Simulation summary

Formula	Space group	System	lab value	Method	Remark	Result
Sr8MgAl3Nb4O24	Pm-3m	-	-	DFT (r2SCAN)	-	density 5.39 g/cm³; energy above competing phases 25 meV/atom; cohesive energy 6.22 eV/atom; states at Fermi level 0.30 per eV per atom
Ba3Y2O6	Cmce	-	-	DFT (r2SCAN)	-	shear modulus 37 GPa; Young's modulus 98 GPa
MgNb2O6	P-31m	(0001) surface	-	DFT (r2SCAN)	-	ionization potential 7.34 eV
Sr7Pt4Ag2Sb6Cl2	R-3m	-	-	r2SCAN+rVV10	-	energy of formation -1.24 eV per atom
CrTi23O48	P1	-	-	r2SCAN+U	-	computed band gap 0.94 eV
BaZnS2	C2/c	-	-	r2SCAN+rVV10	-	volume 24.6 Å³ per atom
K3NaFe2O8	C2/c	(001) surface	-	the study of adsorption in HSE06 (starting from r2SCAN's structures)	-	adsorption energy of H by HSE06 -1.19 eV
AcNi2As2(100) slab	Pnma	no spin	-	DFT (r2SCAN)	-	surface energy 1.12 J/m²
ZnNb4S8(100) slab	F-43m	-	-	the study of adsorption in HSE06 (starting from r2SCAN's structures)	-	adsorption energy of H by HSE06 -0.21 eV
La11AgAl6B60	P4/mmm	-	-	DFT (r2SCAN)	-	surface energy of the lowest termination of the easiest face 0.75 J/m²; work function of the lowest termination of the easiest face 4.40 eV; share of Al in the easiest face as seen from above 76 %
B1 CdSe	-	-	CdSe (P63mc): density 5.653 g/cm³; CdSe (hexagonal, P63mc): band gap 1.74 eV	hybrid DFT (HSE06)	-	computed least direct gap 1.80 eV; density 6.92 g/cm³; energy above competing phases 154 meV/atom
NdSe2	P2_1/c	-	-	r2SCAN+rVV10	4f moments left out	net moment 0.00 μB per atom
LiAuAl2	Fm-3m	-	-	DFT (r2SCAN)	-	net moment 0.00 μB per atom
Ba3AgCdS3F3	P-4m2	-	-	DFT (r2SCAN)	-	shear modulus 27 GPa; Young's modulus 69 GPa
antifluorite Mg2Sn	Fm-3m	-	volume 25.73 Å³/atom (diffraction)	r2SCAN+rVV10	-	volume 25.4 Å³ per atom
InAl(BO3)2	R-3	-	-	DFT (r2SCAN)	-	volume 9.1 Å³ per atom